DFT results

Compound, Space group, System, Theory, Remark, Result, lab value
monoclinic Ca₃Pt₂Sr₂, C2/m, -, DFT (r2SCAN), -, mean density of states in a window of roughly ±0.2 eV centred on E_F 0.407 states/eV per atom; G_H 15.36 GPa; aggregate Young's modulus Y (VRH) 39.35 GPa; Poisson's ratio (Voigt–Reuss–Hill average) 0.281; polycrystalline longitudinal sound velocity 3.120 km s⁻¹; isotropic aggregate V_S 1.721 km s⁻¹, -
rhombohedral GePd₃RuSi₃, R3, -, DFT (PBEsol), -, mean density of states in a window of roughly ±0.2 eV centred on E_F 0.434 states/eV per atom, -
tetragonal CrFe₂Ru, P4/mmm, uniaxial [110] strain of +2.4%, DFT (PBEsol), doubtful, mean density of states in a window of roughly ±0.2 eV centred on E_F 1.162 states/eV per atom; Fermi-surface average of v_F 3.332 10⁵ m/s; spin polarisation in the vicinity of the Fermi level -29.68 %; maximum atom-resolved spin moment 1.350 μ_B; total energy per atom referenced to zero strain 7.499 meV per atom; σ_uniaxial (tensile > 0) 8.659 GPa, -
tetragonal Ag₅Au₂, I4/mmm, -, MS-B86bl, "doubtful: the k-mesh, or the interpolation on it, may be too coarse", mean density of states in a window of roughly ±0.2 eV centred on E_F 0.235 states/eV per atom, -
tetragonal Se₅SnZn₄, I4/mmm, at p = 10 GPa, DFT (PBEsol), -, mean density of states in a window of roughly ±0.2 eV centred on E_F 0.202 states/eV per atom, -
monoclinic ordered Zr₀.₅Ti₀.₅Te₂, P2/m, "(100) in-plane biaxial strain of +2.4%, no out-of-plane cell relaxation", r2SCAN+D3(BJ), "doubtful: the average over energy may be far from the value at the Fermi level itself, and can even change the other way", mean density of states in a window of roughly ±0.2 eV centred on E_F 0.318 states/eV per atom, -
monoclinic HfLuN₄Ti₂, P2/m, -, DFT (r2SCAN), -, mean density of states in a window of roughly ±0.2 eV centred on E_F 0.377 states/eV per atom, -
tetragonal Co₄FeRe₅, P4/mmm, -, DFT (PBEsol), doubtful, mean density of states in a window of roughly ±0.2 eV centred on E_F 1.344 states/eV per atom; spin polarisation in the vicinity of the Fermi level -12.81 %; maximum atom-resolved spin moment 1.715 μ_B, -
tetragonal CoPdZn₆, P4/mmm, at p = 20 GPa, BEEF-vdW, -, mean density of states in a window of roughly ±0.2 eV centred on E_F 0.462 states/eV per atom, -
rock salt NpSe, -, -, LDA (VWN), -, mean density of states in a window of roughly ±0.2 eV centred on E_F 3.841 states/eV per atom; Fermi-surface average of v_F 0.922 10⁵ m/s; spin polarisation in the vicinity of the Fermi level 83.84 %; maximum atom-resolved spin moment 3.630 μ_B, ordered moment 1.3 μB (for Np)
rhombohedral O₆TaTiV₂, R3, -, BEEF-vdW, -, mean density of states in a window of roughly ±0.2 eV centred on E_F 0.702 states/eV per atom; spin polarisation in the vicinity of the Fermi level 10.31 %; maximum atom-resolved spin moment 2.218 μ_B, -
trigonal As₂In₄NP, P3m1, -, MVS, -, mean density of states in a window of roughly ±0.2 eV centred on E_F 0.043 states/eV per atom, -
tetragonal Ge₂LaPt₂, -, -, WC, -, mean density of states in a window of roughly ±0.2 eV centred on E_F 0.544 states/eV per atom, -
orthorhombic AsCaFePRh, Imm2, -, hybrid DFT (HSE06), -, mean density of states in a window of roughly ±0.2 eV centred on E_F 0.286 states/eV per atom, -
NiAs-type MoN, P6₃/mmc, -, DFT (r2SCAN), -, mean density of states in a window of roughly ±0.2 eV centred on E_F 0.452 states/eV per atom; Fermi-surface average of v_F 7.190 10⁵ m/s, -
CrFe5Al2, I4/mmm, -, DFT (r2SCAN), doubtful: it relaxed to a cell whose proportions differ from the given one's by over 8%, mean density of states in a window of roughly ±0.2 eV centred on E_F 0.556 states/eV per atom; spin polarisation in the vicinity of the Fermi level -0.27 %; G_H 64.75 GPa; aggregate Young's modulus Y (VRH) 170.2 GPa; elastic modulus C11 321.4 GPa; elastic modulus C12 34.66 GPa, -